Calculated properties

optB88-vdW predicts that HfZrBr8 in P2 has an average volume per atom of 32.1 A^3/atom. DFT (PBEsol) predicts that tetragonal NbCoNiSi₂ in I4̄m2, tetragonal has an average volume per atom of 12.6 A^3/atom. r2SCAN meta-GGA gives cubic NaO₃Br in P2₁3, cubic an average volume per atom of 14.7 A^3/atom. Experiment gives it a volume of 15.09 Å³/atom (diffraction). MACE-MPA-0 (machine-learned potential) gives monoclinic GaBAl₄N₆ in Cm, monoclinic an average volume per atom of 10.0 A^3/atom. PET-OMat-S (machine-learned potential) predicts that tetragonal Cd₂ZnTe₃ in I4̄m2, tetragonal has an average volume per atom of 34.0 A^3/atom. DFT (PBE) predicts that monoclinic ordered SnS₀.₂₅Se₁.₇₅ in C2, monoclinic has an average volume per atom of 34.2 A^3/atom. DFT (PBE) gives cubic PdAu in Pm3̄m, cubic an average volume per atom of 16.7 A^3/atom. r2SCAN meta-GGA predicts that monoclinic ordered In₀.₇₅Ga₀.₂₅P₀.₅As₀.₅ in Pm, monoclinic has an average volume per atom of 25.6 A^3/atom. DFT (PBEsol) gives rhombohedral ordered Cd₀.₂Zn₀.₈S₀.₈Se₀.₂ in R3m, rhombohedral an average volume per atom of 20.8 A^3/atom. DFT (PBE) gives orthorhombic VTaNbC₃ in Imm2, orthorhombic an average volume per atom of 10.6 A^3/atom. DFT (PBE) gives tetragonal Li₂MnCoAs₂ in P4̄m2, tetragonal (remark: doubtful) an average volume per atom of 15.2 A^3/atom. MACE-MPA-0 (machine-learned potential) predicts that monoclinic SnGe₂O₆ in C2, monoclinic has an average volume per atom of 15.7 A^3/atom. PBE+D3 gives Ba2Sr3CdO6 in Pmm2 an average volume per atom of 17.8 A^3/atom. r2SCAN meta-GGA gives monoclinic In₂Ga₄As₅P in Cm, monoclinic an average volume per atom of 24.1 A^3/atom. PBE+D3(BJ) predicts that tetragonal CuSnO₂ in P4mm, tetragonal has an average volume per atom of 15.6 A^3/atom. MACE-MPA-0 (machine-learned potential) predicts that eta-AuSn₄ in Ccce, orthorhombic has an average volume per atom of 26.2 A^3/atom. In the lab, AuSn4 (Aea2) shows a volume of 24.84 Å³/atom (diffraction). DFT (PBE) predicts that beta-tungsten diphosphide has an average volume per atom of 14.9 A^3/atom. In experiments on it, the volume is 14.64 Å³/atom (diffraction). DFT (PBEsol) gives tetragonal PtNiGeSi in P4mm, tetragonal an average volume per atom of 13.6 A^3/atom. r2SCAN meta-GGA gives Al3In in Pm-3m an average volume per atom of 18.5 A^3/atom. MACE-MPA-0 (machine-learned potential) gives orthorhombic MgMn₂Ir in Ama2, orthorhombic (remark: not the ground state) an average volume per atom of 14.6 A^3/atom. DFT (PBEsol) predicts that tetragonal In₁₀AlGaN₁₂ in I4̄2m, tetragonal has an average volume per atom of 14.7 A^3/atom. DFT (PBE) predicts that monoclinic Ga₂Al₂NAs₃ in Pm, monoclinic has an average volume per atom of 20.3 A^3/atom. r2SCAN meta-GGA gives hcp lithium in P6₃/mmc, hexagonal an average volume per atom of 21.1 A^3/atom. In the lab, Li (P63/mmc) shows a volume of 21.34 Å³/atom (78 K, diffraction). PBE+D3(BJ) gives monoclinic ordered SnS₁.₅Se₀.₅ in P2₁/m, monoclinic an average volume per atom of 23.4 A^3/atom.